Simulation summary

PBE+D3(BJ) predicts that bulk Janus 3R-MoSSe has a lattice constant a of 3.216 Å, a lattice constant c of 18.43 Å, a density of 6.246 g/cm³ and a mean distance to the nearest neighbour of 2.444 Å.
DFT-PBEsol gives ordered ZnSe0.5Te0.5 (R3m) a lattice constant a of 4.145 Å, a lattice constant c of 81.08 Å, a density of 5.572 g/cm³ and a mean distance to the nearest neighbour of 2.502 Å.
DFT-PBEsol gives LaIr3 (R-3m) (at 12 GPa) a lattice constant a of 5.254 Å, a lattice constant c of 25.98 Å, a density of 17.22 g/cm³, a mean distance to the nearest neighbour of 2.704 Å and a mean distance from the Ir site to its first shell of neighbours of 2.825 Å. As measured, LaIr3 (rhombohedral PuNi3 type, R-3m) at ambient pressure has a = 5.32, c = 26.34 Å (hexagonal setting, diffraction).
PBE+D3(BJ) gives ZnSn3O4 (I4mm) (-2% uniaxial strain along [001]) a lattice constant a of 5.449 Å, a lattice constant c of 9.029 Å, a density of 6.014 g/cm³, a mean distance to the nearest neighbour of 2.102 Å, a shortest distance from Zn to its first shell of neighbours of 2.023 Å and a longest distance from Zn to its first shell of neighbours of 2.023 Å.
DFT-r2SCAN gives ZnIn5 (R32) ((0001) in-plane biaxial strain of +0.5%) a lattice constant a of 5.660 Å, a lattice constant c of 16.14 Å, a density of 7.113 g/cm³, a mean distance to the nearest neighbour of 3.249 Å, a shortest distance from In to its first shell of neighbours of 3.230 Å and a longest distance from In to its first shell of neighbours of 3.344 Å.
DFT-PBEsol gives In2Ga3AlAs6 (P3m1) ((0001) in-plane biaxial strain of +1%) a lattice constant a of 4.147 Å, a lattice constant c of 20.07 Å, a density of 5.085 g/cm³, a mean distance to the nearest neighbour of 2.486 Å, a shortest distance from As to its first shell of neighbours of 2.446 Å and a longest distance from As to its first shell of neighbours of 2.631 Å.
DFT-PBEsol predicts that Sn6C5 (C2/m) has a lattice constant a of 5.922 Å, a lattice constant b of 10.09 Å, a lattice constant c of 5.925 Å, a density of 7.742 g/cm³, a mean distance to the nearest neighbour of 2.349 Å and a β of the conventional cell of 110.6 °.
DFT-PBE predicts that Ba3Ca2Bi3 (P-4m2) has a lattice constant a of 4.941 Å, a lattice constant c of 13.73 Å, a density of 5.543 g/cm³ and a mean distance to the nearest neighbour of 3.528 Å.